First-principles data

crystal & symmetry & system & experimental value & functional & average volume per atom [Å³ per atom] \\
\hline
InGa2Al2Sb5 & I-4m2 & - & - & PET-OMAD-S (machine-learned potential) & 29.9 \\
Cr$_5$Ru$_3$ & P4/mmm & - & - & GGA-PBEsol & 12.1 \\
Ba$_3$Y & Pmm2 & - & - & HSE06 hybrid DFT & 53.5 \\
Ba2ScTaO6 & C2/m & - & - & MACE-MPA-0 (machine-learned potential) & 14.4 \\
GaSn2 & C2/m & - & - & r²SCAN+D3(BJ)-ATM & 24.1 \\
VRuAgZn & F-43m & - & - & r2SCAN meta-GGA & 14.4 \\
BaSnS2 & Pm & - & BaSnS2 (P21/c): volume = 28.57 Å³/atom (diffraction) & optB88-vdW & 29.3 \\
LiNbO3-type MgTiO3 & R3c & - & MgTiO3 (R-3): volume = 10.26 Å³/atom (diffraction) & rSCAN & 10.1 \\
HfTaGe4 & C2/m & - & - & r²SCAN+SOC & 17.0 \\
Se$_3$Ti$_2$ & R$\bar{3}$c & - & - & MACE-MPA-0 (machine-learned potential) & 20.9 \\
B$_2$Cl$_3$I$_3$ & Pm & - & - & PET-OMat-S+D3(BJ) (machine-learned potential) & 33.7 \\
LaNbS$_4$ & I4$_1$/a & - & - & r2SCAN meta-GGA & 25.1 \\
AsGaInP & Pmm2 & - & - & PET-OMAD-S (machine-learned potential) & 24.0 \\
Al$_2$IrPt$_2$ & P$\bar{3}$m1 & - & - & r²SCAN+rVV10 & 15.0 \\
AsIn$_4$NPSb & Cm & +0.75% [010] uniaxial strain & - & r2SCAN meta-GGA & 25.4 \\
D022 Ni$_3$Ta & I4/mmm & under biaxial strain of -1.2% in the (001) plane & unstrained Ni3Ta (I4/mmm): volume = 12.26 Å³/atom (diffraction) & HSE06 hybrid DFT & 11.8 \\
Sc3InN4 & Pmmm & - & - & GGA-PBEsol & 11.5 \\
As$_2$GaIn$_3$Sb$_2$ & Pmm2 & - & - & r²SCAN+D4 & 29.9 \\
HfMoTaW & Pmmm & - & - & rSCAN & 17.3 \\
Cs2LiBiBr6 & Fm-3m & - & - & DFT-LDA & 31.8 \\
CHf$_3$N$_2$Ti & I4mm & - & - & r2SCAN meta-GGA & 13.0 \\
C$_4$TaV$_2$W & P3m1 & - & - & r2SCAN meta-GGA & 10.1 \\
InPtRu$_2$ & I4/mmm & - & - & GGA-PBEsol & 15.1 \\
CuHg2TlTe4 & Cm & - & - & DFT-LDA & 31.5 \\